Simulation summary

YLuO3 (P63/mmc) / r²SCAN+rVV10 / calculated band-gap energy 3.57 eV
orthorhombic AlAs4B3 (Pmm2, orthorhombic) / rev-vdW-DF2 / calculated band-gap energy 0.69 eV
hexagonal MoRe6Co intermetallic (P-6m2, hexagonal), (11-20) plane strained biaxially by +3%, remaining dimensions unchanged / DFT-PBE / calculated band-gap energy 0.00 eV
orthorhombic ZrSiO4 (zirconium silicate) (Cmmm, orthorhombic) / HSEsol / calculated band-gap energy 3.01 eV [experiment: ZrSiO4 (amorphous): band gap = 6.0 eV]
hexagonal Ru5Pt3 intermetallic (P-6m2, hexagonal), biaxial ε∥ = +1.6%, (0001) plane / PBEsol+SOC / calculated band-gap energy 0.00 eV
tetragonal strontium hafnium tin oxide (Sr2HfSnO6) (I4/m, tetragonal), constrained to the Sr2TiSnO6 lattice / PBE0 / calculated band-gap energy 7.32 eV
trigonal S2Se3Te3Zr4 (P3m1, trigonal) / optB88-vdW / calculated band-gap energy 0.00 eV
trigonal lanthanum yttrium oxide (La5YO9) (P3m1, trigonal) / PBE0@PBE / calculated band-gap energy 6.56 eV
Li2SrTaNbO7 (Cmmm) / HSE03 / calculated band-gap energy 2.99 eV
orthorhombic tungsten molybdenum silicide (WMo2Si6) (C222, orthorhombic), biaxial ε∥ = +3%, (010) plane / PBE0 / calculated band-gap energy 1.18 eV
ScAlN2 (P4/mmm) / GW (G₀W₀@PBE) / calculated band-gap energy 1.82 eV
orthorhombic MnInAl intermetallic (Fmmm, orthorhombic), biaxial ε∥ = -2.4%, (010) plane / DFT-PBE / calculated band-gap energy 0.00 eV
vacancy-ordered double perovskite cesium hafnium iodide, biaxial ε∥ = +2%, (110) plane / DFT-r2SCAN / calculated band-gap energy 2.50 eV
orthorhombic SnS2 (tin disulfide) (Ibam, orthorhombic) / PBEsol0 / calculated band-gap energy 3.67 eV [experiment: SnS2 (P-3m1): band gap = 2.34 eV (indirect absorption edge at 5-300 K)]
rhombohedral ScCl3 (scandium chloride) (R-3, rhombohedral), biaxial ε∥ = +4.5%, (0001) plane / GW (G₀W₀@PBE) / calculated band-gap energy 6.54 eV
orthorhombic lithium silver fluoride (Li3Ag2F5) (Immm, orthorhombic), (001) plane strained biaxially by +1.6%, remaining dimensions unchanged / DFT-r2SCAN / calculated band-gap energy 1.39 eV
orthorhombic CdCu2S2SnTe2 (Fmm2, orthorhombic), (001) plane strained biaxially by +3%, remaining dimensions unchanged / HSE06+D3(BJ)-ATM / calculated band-gap energy 0.43 eV
trigonal calcium magnesium antimonide (CaMg2Sb2) (P-3m1, trigonal) / DFT-r2SCAN / calculated band-gap energy 1.19 eV
AgH4YO4 (P2/m) / MS2 / calculated band-gap energy 1.72 eV
hexagonal SiO2 (silica) (P6_322, hexagonal) / PBE0@PBE / calculated band-gap energy 8.02 eV [experiment: SiO2 (amorphous): band gap = 8.9 eV (approximate)]
monoclinic cesium lead selenide (Cs2PbSe3) (C2/m, monoclinic), at 3 GPa / HSE06@PBE / calculated band-gap energy 0.82 eV
tetragonal ordered Hf0.25Zr0.75S2 (P-4m2, tetragonal) / DFT (LDA) / calculated band-gap energy 0.67 eV
cubic BaF2 (Fm-3m), -0.8% uniaxial strain along [111] / PBEsol0 / calculated band-gap energy 9.29 eV [experiment: unstrained BaF2 (fluorite, Fm-3m): band gap = 10.59 eV (low temperature)]
w-aluminum nitride, at 3 GPa / DFT-PBEsol / calculated band-gap energy 4.17 eV [experiment: AlN (P63mc) at ambient pressure: band gap = 6.1 eV (direct)]
trigonal HfSSe3Zr (P3m1, trigonal) / HSE06@PBE / calculated band-gap energy 1.07 eV
monoclinic Ge3Pt7Si5V (Pm, monoclinic) / DFT-PBE / calculated band-gap energy 0.00 eV
monoclinic indium gold sulfide (InAuS3) (Cc, monoclinic) / AM05 / calculated band-gap energy 1.12 eV
h-boron nitride (P6_3/mmc, hexagonal), biaxial ε∥ = -2%, (0001) plane / rev-vdW-DF2 / calculated band-gap energy 3.65 eV [experiment: unstrained BN (h-BN, P63/mmc): band gap = 5.97 eV (approximate)]
tetragonal ordered Cd0.5Zn0.5S (P-4m2, tetragonal), -4.5% strain along the [100] axis, no transverse cell relaxation / GW (G₀W₀@PBE) / calculated band-gap energy 2.20 eV
tetragonal indium gallium aluminum antimonide (InGaAl2Sb4) (P-4m2, tetragonal) / HSE06@PBE / calculated band-gap energy 0.92 eV
tetragonal copper magnesium cadmium antimonide (Cu3Mg2CdSb4) (P-42m, tetragonal) / r²SCAN+rVV10 / calculated band-gap energy 0.00 eV
orthorhombic gallium aluminum arsenide (Ga2AlAs3) (Imm2, orthorhombic), under uniaxial strain of +3% in the [010] direction / B3LYP / calculated band-gap energy 1.79 eV